Compound & Symmetry & Case & Theory & Remark & Result & lab value \\
\hline
thortveitite-type In2Ge2O7 & C2/m & N substituting for O (site 2 of 3), 7.14% N & PBE & doubtful & largest local magnetic moment (spin contribution) 0.301 μB & - \\
tetragonal rutile tin dioxide (001) & - & 4.8 Å film & HSE06@PBE & - & theoretical lowest direct band-gap energy E_dir 2.285 eV & bulk SnO2 (rutile, P42/mnm): band gap 3.7 eV (0 K) \\
AlCu2InSe4 & P-3m1 & - & PBE & - & cell parameter a 3.947 angstrom; lattice parameter c 14.73 angstrom; density 4.884 g cm⁻³; avg. NN distance rNN 2.370 angstrom; shortest interatomic distance 2.263 angstrom & - \\
BaP2Pd2 & P4/mmm & - & WC & - & density of states N(E) averaged over approximately EF ± 0.4 eV 0.335 states/eV per atom & - \\
tungstenite (tungsten disulfide) & P63/mmc & two-dimensional (2D) nanosheet, 3 layers & r2SCAN+rVV10 & - & VBM depth below vacuum 5.42 eV & WS2 (R3m): ionisation energy 5.74 eV (film, 1 layer) \\
MoTa2W3 & Cmm2 & Bi_W (next to 2 Ta and 6 W), 8.33% Bi & PBEsol & - & density of states N(E) averaged over approximately EF ± 0.4 eV 0.624 states/eV per atom & - \\
GaAl11 & Amm2 & - & PBEsol & - & density of states N(E) averaged over approximately EF ± 0.4 eV 0.388 states/eV per atom & - \\
TiW (010) & Cmmm & 11.3 Å film & r²SCAN & - & density of states N(E) averaged over approximately EF ± 0.2 eV 1.303 states/eV per atom & - \\
CoFeNi5Pt & Immm & - & PBEsol & - & net spin moment 0.99 μ_B/atom & - \\
As4GaIn3 & P-43m & Pb_Ga, 1 in 4 & PBE & doubtful & ΔE_sub 1.11 eV & - \\
CGeN2O & Cc & - & PBE & doubtful & reciprocal of the direction-averaged inverse hole effective mass 1.969 m0 & - \\
MgCuAl2 & Cmcm & (001) surface, 10.7 Å film & PBE & - & density of states N(E) averaged over approximately EF ± 0.2 eV 0.479 states/eV per atom & - \\